Simulation summary

We ran r2SCAN+rVV10 on PdThS3 (Pnma) and found that its net moment is 0.00 μB/atom.
We ran DFT (r2SCAN) on La3CSb (P63/mmc) and found that its volume is 27.6 Å³/atom.
When LiCd2Al5Te10 (P1) is calculated with r2SCAN+rVV10, the volume is 31.7 Å³/atom.
We ran DFT (r2SCAN) on CaSiP2 (I-42d) and found that its theoretical band gap is 1.66 eV.
We ran DFT (r2SCAN) on the (101) surface of HfZr2N4 (I-42d) and found that its surface energy is 2.25 J/m2.
We ran DFT (r2SCAN) on BeS (P21) and found that its volume is 15.3 Å³/atom.
We ran DFT (r2SCAN) on the (11-20) surface of Y3Zr2Sn3 (P63/mcm) (remark: on the Sn side of (11−20), next to Zr) and found that its barrier to splitting gaseous CH4 in r2SCAN is 0.10 eV, its barrier to splitting adsorbed CH4 in r2SCAN is 0.50 eV and its transition-state energy for splitting CH4 in r2SCAN is 0.10 eV.
When Al6O (P3m1) is calculated with r2SCAN+rVV10, the bulk modulus is 107 GPa.
When NdCu2O4 (C2/c) is calculated with DFT (r2SCAN), the energy of formation is -1.85 eV/atom.
We ran r2SCAN+rVV10 on BaPr2Lu2O7 (Cmc21) and found that its electrons' distance to the next band at their edge is 0.17 eV, its holes' least distance to the next band, among the states near their edge is 0.00 eV, its hole mass in the lightest direction is 0.78 mₑ, its hole mass in the heaviest direction is 35.9 mₑ, its distance from the holes' edge to the other spin's is 0.00 eV and its holes' distance to the next band at their edge is 0.06 eV.
As measured, Gd3Ga5O12 (Ia-3d) has a band gap of 5.66 eV (single crystal, spectroscopic ellipsometry and transmittance). When Gd3Ga5O12 garnet is calculated with hybrid DFT (HSE06), the theoretical least direct gap is 5.17 eV and the theoretical band gap with spin-orbit coupling is 5.14 eV.
When RbIO3 (rubidium iodate) (R3m) is calculated with an optimally tuned hybrid (PBE-based, with a spin-orbit correction), the theoretical excess of the least direct gap over the band gap, by the optimally tuned hybrid is 0.00 eV.
When MnZn7In15Sn8BiSb32 (P1) is calculated with r2SCAN+rVV10, the energy of formation is -0.11 eV/atom.
When AlMo4N6 (P-31m) is calculated with DFT (r2SCAN), the theoretical band gap is 0.10 eV.
When Ni3Pt5 (Cmmm) is calculated with DFT (r2SCAN), the density is 17.38 g/cm³, the energy above competing phases is 29 meV/atom, the cohesive energy is 5.39 eV/atom and the states at Fermi level is 1.18 per eV per atom.
We ran hybrid DFT (HSE06) on Rb2PaTaO6 (P63/mmc) and found that its theoretical least direct gap is 4.39 eV and its theoretical band gap with spin-orbit coupling is 4.24 eV.
Measurements on Dy(OH)3 (P63/m) find a net moment of 1.37 μB/atom (along c, by magnetisation measurements, on a single crystal). When hexagonal dysprosium hydroxide is calculated with r2SCAN+rVV10 (remark: 4f moments left out), the net moment is 0.00 μB/atom.
We ran DFT (r2SCAN) on RuNb8O9 (Pmmm) (remark: the magnetic order is undecided) and found that its largest atomic moment is 0.13 μB, its magnetisation is 0.01 T, its size of the spin polarisation at Fermi level is 5 % and its lead of parallel spins over the best other order is 2.4 meV per magnetic atom.
When Ga2AlSe3 (P-31m) (compare: mixture) is calculated with DFT (PBEsol), the volume in PBEsol is 25.21 Å³ per atom and the formation energy in PBEsol is -0.584 eV per atom.
We ran hybrid DFT (HSE06) on SnGe2O6 (P42/mnm) and found that its theoretical band gap is 3.24 eV.
When Ba7CuAl17Se32 (P1) is calculated with DFT (r2SCAN), the volume is 28.7 Å³/atom.
In experiments on Co3Pt (hexagonal, P63/mmc), the saturation magnetisation is 1.382 T. We ran DFT (r2SCAN) on Co3Pt (P21/m) and found that its largest atomic moment is 2.02 μB, its magnetisation is 1.43 T, its size of the spin polarisation at Fermi level is 67 % and its lead of parallel spins over the best other order is 33 meV per magnetic atom.
We ran DFT (r2SCAN) on CsLa4Al2Si8 (P-3m1) and found that its energy of formation is -0.53 eV/atom.
When CuFe2Mo3O12 (P-1) is calculated with r2SCAN+U (remark: the magnetic order is undecided), the largest atomic moment is 3.99 μB, the magnetisation is 0.04 T and the lead of parallel spins over the best other order is -3 meV per magnetic atom.
As measured, CdSb2O6 (P-31m) has a band gap of 3.48 eV (powder, diffuse reflectance). When CdSb2O6 (Pnma) is calculated with hybrid DFT (HSE06), the theoretical band gap is 3.07 eV.
We ran DFT (r2SCAN) on SnClF3 (I41/a) (remark: with most of the surface rearranged) and found that its share of the equilibrium shape on its main form of face is 68 %, its flatness of the equilibrium shape is 1, its elongation of the equilibrium shape is 1.11 and its formation energy of a 5 nm particle is -2.210 eV per atom.
When BiSbF7 (P1) is calculated with DFT (r2SCAN), the electron self-trapping energy is 1.66 eV, the depth of the self-trapped electron's level is 3.43 eV and the self-trapping energy of an electron on a metal or metalloid is 1.66 eV.
We ran DFT (r2SCAN) on the (20-21) surface of Mo3N2 (P63/mmc) and found that its work function is 4.77 eV.
We ran HSE06+D3 on Mg7Ga8SnSe12S8 (P3m1) and found that its net moment is 0.00 μB/atom.
We ran DFT (r2SCAN) on MgCu4P2 (P42/mnm) and found that its shear modulus is 47 GPa and its Young's modulus is 124 GPa.
We ran r2SCAN+rVV10 on the (201) surface of HgZn2BeTe4 (P-42m) and found that its surface energy is 0.46 J/m2.
When CsNdSe2 (P63/mmc) is calculated with the study of doping limits (r2SCAN+rVV10, against HSE06's band edges), the p-type doping limit above the valence-band top is -0.18 eV, the n-type doping limit below the conduction-band bottom is -1.05 eV and the higher doping limit is -0.18 eV.